Calculated properties

formula  symmetry  case  theory  remark  result  experimental value
orthorhombic BaMnS2  Pnma, No. 62  -  time-dependent r2SCAN  -  TDDFT principal electron energy-loss peak position 23.6 eV  -
rhombohedral ScHfN2  R-3m, No. 166  -  DFT-r2SCAN  -  superconducting gap variation over the Fermi surface (r2SCAN) 42 %; intrinsic coherence length ξ0 from r²SCAN 712 nm; r2SCAN London penetration depth λL in the clean limit 35 nm; λep⟨(ħω)²⟩ with the r²SCAN functional 978 meV²; logarithmic average phonon frequency ω_log 37.6 meV  -
tetragonal VIr8  I4/mmm, No. 139  -  r2SCAN+rVV10  -  mass per unit volume 21.02 g/cm^3; E_compound − E_competing phases 21 meV atom⁻¹; energy of cohesion 7.45 eV/atom; density of states at the Fermi energy 0.78 per eV per atom  -
triclinic InSe3  P1, No. 1  -  DFT-r2SCAN  -  elastic shear modulus 7 GPa; Young's modulus of elasticity 18 GPa  -
orthorhombic La2ZnO4  Pnma, No. 62  -  r2SCAN's bands fitted to HSE06's (with spin-orbit coupling)  -  bandgap of the input band structure (HSE06 with SOC) 4.36 eV  -
orthorhombic GaSI  Pca21, No. 29  -  r2SCAN+rVV10  -  total magnetic moment per atom 0.00 μ_B/atom  -
AgZn3GaS5  P1  -  DFT-r2SCAN  -  lattice contribution to the thermal conductivity at 300 K, maximized over direction (Boltzmann equation, r2SCAN functional) 5.57 W m-1 K-1  -
chalcopyrite BeGeAs2  -  -  DFT-HSE06  without LO-TO splitting  highest-frequency Γ mode without LO–TO splitting 554 cm^-1  -
perovskite CaZrS3  Pnma  -  DFT-r2SCAN  -  mass per unit volume 3.39 g/cm^3; E_compound − E_competing phases 29 meV atom⁻¹; energy of cohesion 5.36 eV/atom  -
AlSiCN  P3m1  -  DFT-r2SCAN  -  me* 0.46 m₀  -
SrSnTeO6  P312  -  an optimally tuned hybrid (PBE-based, with a spin-orbit correction)  -  calculated Eg^dir − Eg (optimally tuned hybrid) 0.12 eV  -
orthorhombic Y3RuGe2  Pnma, No. 62  (201) face  DFT-PBEsol  -  E_vac − EF 3.67 eV  -
hexagonal NaZn4Sb3  P63/mmc, No. 194  (11-23) face  r2SCAN+rVV10  -  surface formation energy 0.54 J/m2  -
tetragonal MnCo2Ga3  P4/mmm, No. 123  -  r2SCAN+DMFT at 600 K with a fixed double counting  -  relative resistivity variation (assumed scattering rate 1/τ → 0.1/τ) 14 %; paramagnetic PF (DMFT, 600 K) 0.0 μW/(cm K²); κe(600 K) from paramagnetic DMFT 10.3 W m-1 K-1  -
orthorhombic calcium zirconium trioxide  Pnma, No. 62  -  DFT-HSE06  -  lattice thermal conductivity along the most conductive direction at 300 K from the Boltzmann transport equation with HSE06 4.64 W m-1 K-1  -
orthorhombic Ba2ZnSb2  Ibam, No. 72  -  derived from AMSET without the carriers' screening of phonons (r2SCAN's bands fitted to HSE06's, with spin-orbit coupling), and from the phonons' Boltzmann equation (r2SCAN)  -  maximum p-type thermoelectric figure of merit at 600 K (κL scaled from 300 K) 0.519  -
D023-ZrGa3  -  (116) face  DFT (LDA)  -  E_vac − EF 4.31 eV  -
hexagonal HfZn3  P63/mmc, No. 194  (10-10) face  r2SCAN+rVV10  -  surface formation energy 1.51 J/m2  -
monoclinic Ba2GeP2  P21/c, No. 14  temperature: 600  DFT-HSE06  -  HSE06 κph(600 K) along the crystallographic c axis from the Peierls–Boltzmann equation 0.99 W m-1 K-1  -
monoclinic Sr2AgAl3  Cm, No. 8  -  DFT-r2SCAN  -  total magnetic moment per atom 0.00 μ_B/atom  -
orthorhombic PrGa  Cmcm, No. 63  -  DFT-r2SCAN  -  volume 27.0 Å³/atom  volume 26.45 Å³/atom (diffraction)
trigonal AlGeP  P3m1, No. 156  (01-14) face  DFT-r2SCAN  may be polar  surface formation energy 1.08 J/m2  -
orthorhombic Ti8CN3  Cmmm, No. 65  -  DFT-r2SCAN  -  mass per unit volume 4.85 g/cm^3; E_compound − E_competing phases 0 meV atom⁻¹; energy of cohesion 6.24 eV/atom; density of states at the Fermi energy 0.45 per eV per atom  -
tetragonal Pr2BiN  P4/nmm, No. 129  -  DFT-r2SCAN  -  spectrally averaged (400–700 nm) volume-normalised absorption of a small nanosphere in water 10.6 μm² per μm³  -